* CdZnSn2O6 (R3): HSE06 hybrid DFT computed smallest direct gap 3.145 eV
* Mg2CdSc6Zn3 (Cmmm): HSE06 hybrid DFT N(E) within ~0.4 eV of EF 0.611 states/eV per atom
* Si2Sb2TeSe5 (P1): MACE-MPA-0+D3(BJ) (machine-learned potential) atomic volume 27.1 Å^3/atom
* RbScTe2 (R-3m), +1% uniaxial strain along [1-100]: r2SCAN meta-GGA (remark: without LO-TO splitting) highest optical phonon frequency at Γ 233 cm-1
* In5P4Sb (R3m): rev-vdW-DF2 (remark: doubtful: it includes the strain energy of another functional's geometry) formation energy per atom -0.13 eV per atom
* KBe2BO3F2 (R32), -2.25% biaxial strain in the (10-10) plane, other dimensions held: r2SCAN meta-GGA lowest optical-branch frequency at the BZ center (negative for an imaginary mode) 69.87 cm-1, ⟨ε∞⟩ 2.181, mean long-wavelength refractive index 1.477; vs observed: unstrained KBe2BO3F2 (R32): refractive index = 1.487 (at 400 nm, in the basal plane)
* Ag2HgGeSSe3 (Cm), +1% biaxial strain in the (001) plane, other dimensions held: PET-OMAD-S (machine-learned potential) (remark: without LO-TO splitting) highest optical phonon frequency at Γ 327 cm-1
* SnGe8Pb3 (Pmm2): DFT (PBEsol) unit-cell parameter a 4.204 Å, unit-cell parameter b 4.298 Å, c lattice constant 18.61 Å, volumetric mass density 6.524 g cm⁻³, mean nearest-neighbour distance 2.579 Å, d_min(Ge–first shell) 2.506 Å
* ZnHfN2 (I41/amd): RPA@r2SCAN energy relative to the P3m1 phase 34.68 meV/atom
* ZrMoS4 (R3m): r2SCAN+rVV10 N(E) within ~0.2 eV of EF 0.311 states/eV per atom
* silicon(IV) oxide (C2221), at 2 GPa: TASK computed smallest direct gap 8.823 eV; vs observed: SiO2 (P42/mnm) at ambient pressure: optical gap = 8.75 eV (single crystal, 290 K, optical absorption threshold)
* Ti2AlN (P63/mmc): HLE17 N(E) within ~0.2 eV of EF 0.517 states/eV per atom
* calcium dicarbide-III: DFT (PBEsol) atomic volume 15.6 Å^3/atom; vs observed: CaC2 (P-1): volume = 16.32 Å³/atom (diffraction)
* MnTlSn (I4mm): MACE-MPA-0 (machine-learned potential) (remark: without LO-TO splitting) highest optical phonon frequency at Γ 126 cm-1
* BaAlCuAs2 (I-4m2): OFR2 formation energy per atom -0.76 eV per atom
* BiAuOSe (Cmme): r2SCAN meta-GGA (remark: without LO-TO splitting) highest optical phonon frequency at Γ 401 cm-1
* beta-Al2TiO5 (Cmcm), +1.2% uniaxial strain along [010]: DFT (PBEsol) E_strained − E_unstrained 1.242 meV/atom, stress along the uniaxial loading direction (positive for tension) 3.261 GPa
* CdAu2Al (Cm): HSE06 hybrid DFT (remark: doubtful: it includes the strain energy of another functional's geometry) formation energy per atom -0.21 eV per atom
* VPtAl2 (P4/mmm): r2SCAN meta-GGA phonon resistivity ρph perpendicular to c at T = 300 K 13.45 μΩ-cm, e-ph resistivity at 300 K (I ∥ c) 18.25 μΩ-cm, total EPC strength λ 0.245, electronic mean free path ℓ at 300 K 8.588 nm
* InCuHfSe3 (Cmcm): PET-OMAD-S (machine-learned potential) modulus of rigidity (Hill average) 22.44 GPa, E_VRH 56.95 GPa, Poisson's ratio (Voigt–Reuss–Hill average) 0.269, aggregate compressional wave velocity VP 3.084 km/s, transverse sound velocity vt of the polycrystalline aggregate 1.733 km/s, Debye temperature ΘD from the average sound velocity 204.9 K
* AgHg2AlS4 (I-42m): r2SCAN+D4 atomic volume 23.3 Å^3/atom
* Zr6NiGa2 (P-62m), at 2 GPa: DFT (PBEsol) lowest optical-branch frequency at the BZ center (negative for an imaginary mode) 107.9 cm-1
* Ca2LaNbO6 (R3), +1% biaxial strain in the (0001) plane: r2SCAN meta-GGA atomic volume 14.5 Å^3/atom
* aluminum(III) oxide (R-3): sX-LDA computed smallest direct gap 7.634 eV; vs observed: Al2O3 (corundum (alpha), R-3c): optical gap = 8.8 eV (300 K, optical spectroscopy)
* LaPt4Ag (P-6m2): optB88-vdW atomic volume 19.6 Å^3/atom
* Hf2AgCu (P4/mmm): HSE06 hybrid DFT N(E) within ~0.2 eV of EF 0.842 states/eV per atom, average vF 4.495 10⁵ m/s
* KLa2NbO6 (C2/m), +2% biaxial strain in the (001) plane: HSE06 hybrid DFT lowest optical-branch frequency at the BZ center (negative for an imaginary mode) 81.85 cm-1
* GeSi6C7 (R3m): PET-OMAD-S (machine-learned potential) (remark: without LO-TO splitting) highest optical phonon frequency at Γ 891 cm-1
* lithium bisulfide (Ama2), on the lattice of LiHSe: PBE0 computed bandgap 5.31 eV
* Na2PbI4 (Cmmm): PET-OMat-S (machine-learned potential) modulus of rigidity (Hill average) 6.01 GPa, E_VRH 14.80 GPa, Poisson's ratio (Voigt–Reuss–Hill average) 0.231, aggregate compressional wave velocity VP 1.969 km/s, transverse sound velocity vt of the polycrystalline aggregate 1.164 km/s, Debye temperature ΘD from the average sound velocity 111.6 K
* RbKNa2Se2 (P4mm): PBEsol+D3(BJ)-ATM elastic tensor component C13 19.17 GPa, elastic tensor component C33 39.84 GPa, elastic tensor component C44 10.38 GPa, Poisson's ratio (Voigt–Reuss–Hill average) 0.286, aggregate compressional wave velocity VP 3.572 km/s, transverse sound velocity vt of the polycrystalline aggregate 1.955 km/s
* Rh2Ni3 (Immm), -1.5% biaxial strain in the (100) plane, other dimensions held: optB88-vdW magnetic moment per atom 0.17 μB/atom